compound & symmetry & system & theory & remark & result & observed \\
\hline
monoclinic Mg$_{2}$CdZnO$_{4}$ & Pm & -0.8% biaxial strain parallel to (001) & PBEsol & - & longest Zn bond length in the first coordination shell 2.011 Å; out-of-plane strain normal to (001) 0.881 % & - \\
tetragonal InGa$_{2}$Al$_{2}$As$_{5}$ & I$\bar{4}$m2 & - & PBEsol & - & cell volume per atom 23.8 Å3/atom & - \\
tetragonal WO$_{3}$ & P4/nmm & - & PBE & - & density 6.712 g/cc; mean nearest-neighbour (NN) spacing 1.841 Å; lattice constant a 5.366 Å; c-axis length 3.984 Å & a = 5.303, c = 3.935 Å (diffraction); WO3 (P21/c): density 7.3 g/cm³ \\
trigonal ordered In$_{0.5}$Al$_{0.5}$N & P3m1 & uniaxial strain ε = -4.5% along [0001] & PBEsol & - & lowest optical-branch frequency at the BZ center (negative for an imaginary mode) 146.7 cm^-1 & - \\
rock-salt SnSb & - & - & PET-MAD-S 1.6 (machine-learned potential) & - & isotropic shear modulus μ (Hill approximation) 32.70 GPa; isotropic Young's modulus in the Voigt–Reuss–Hill (VRH) scheme 82.41 GPa; elastic stiffness c11 131.8 GPa; elastic stiffness c12 19.95 GPa; elastic stiffness c44 22.48 GPa & - \\
rhombohedral Th$_{2}$Sn$_{3}$Bi$_{3}$ & R$\bar{3}$m & uniaxial ε_[0001] = +3%, ε$_{⊥}$ = 0 & r2SCAN & - & theoretical electronic band gap 0.00 eV & - \\
cubic CoTi & Pm$\bar{3}$m & - & PBEsol & doubtful & shear sound speed (polycrystalline) 2.741 km/s; Θ$_{D}$ (elastic) 394.4 K & Debye temperature 400 K (from elastic constants, quoted from Siethoff) \\
monoclinic SiO$_{2}$ & Cc & applied [100]–[010] shear of +1.2% & PBEsol & - & mean nearest-neighbour (NN) spacing 1.616 Å; minimum first-shell distance around O 1.612 Å; longest O bond length in the first coordination shell 1.622 Å & - \\
rhombohedral Ni$_{2}$NF & R3m & - & r2SCAN & - & net magnetization 0.22 μB per atom & - \\
cubic Ba$_{2}$PSbO$_{6}$ & Fm$\bar{3}$m & - & PBE+D3 & - & CBM effective mass 0.36 m0 & - \\
orthorhombic CuGaCd & Pmmm & - & PBEsol & - & cell volume per atom 17.5 Å3/atom & - \\
rhombohedral PbGeCl$_{2}$I$_{2}$ & R$\bar{3}$m & - & optB88-vdW & - & theoretical electronic band gap 1.22 eV & - \\
monoclinic ZrS$_{2}$ & P2$_{1}$/c & uniaxial strain ε = +1.5% along [001] & HSE06@PBE & - & theoretical direct band gap 1.891 eV & - \\
monoclinic Tl$_{2}$Ga$_{2}$SbBi$_{3}$ & Pm & - & MACE-MPA-0 (machine-learned potential) & without LO-TO splitting & highest optical phonon frequency at Γ 134 cm^-1 & - \\
CuAu-ordered AlGaAs2 & P-4m2 & +1% uniaxial strain along [100] & LDA & - & strain-induced change in total energy 0.765 meV per atom; longitudinal stress in uniaxial tension (+) or compression (−) 1.122 GPa & - \\
orthorhombic TiW$_{3}$ & Ama2 & - & r2SCAN+SOC & doubtful: it includes the strain energy of another functional's geometry & formation energy 0.08 eV/atom & - \\
hexagonal CdC$_{6}$ & P6/mmm & pressure: 4.5 GPa & PBE & - & lattice constant a 4.247 Å; c-axis length 6.076 Å; density 3.228 g/cc; mean nearest-neighbour (NN) spacing 1.692 Å; minimum first-shell distance around C 1.415 Å; longest C bond length in the first coordination shell 1.416 Å & - \\
B4 MgO & - & - & HSE03 & - & theoretical direct band gap 4.749 eV & MgO (Fm-3m): band gap 7.8 eV (direct) \\
rhombohedral Mn$_{2}$Co$_{4}$GaGe & R$\bar{3}$m & - & PBEsol & - & formation energy -0.26 eV/atom & - \\
Sb2CO5 & Imm2 & at 1.5 GPa & SevenNet-0+D3(BJ) (machine-learned potential) & - & cell volume per atom 12.7 Å3/atom & - \\
trigonal TiSnS$_{3}$Se & P3m1 & - & PET-OMat-S+D3(BJ) (machine-learned potential) & - & cell volume per atom 21.3 Å3/atom & - \\
orthorhombic BaSrRu$_{2}$O$_{6}$ & Imm2 & -1.6% biaxial strain parallel to (001) & MACE-MPA-0 (machine-learned potential) & - & strain-induced change in total energy 5.081 meV per atom; average in-plane stress (tensile positive) -3.982 GPa & - \\
cubic Co$_{3}$InN & Pm$\bar{3}$m & moments aligned ferromagnetically & PBEsol & - & formation energy -0.16 eV/atom & - \\
cubic MgLu & Pm$\bar{3}$m & at the lattice parameters of MgY & PBE & - & mean nearest-neighbour (NN) spacing 3.292 Å; mean distance d$_{avg}$ of the 8 nearest atoms from the Lu site 3.292 Å & - \\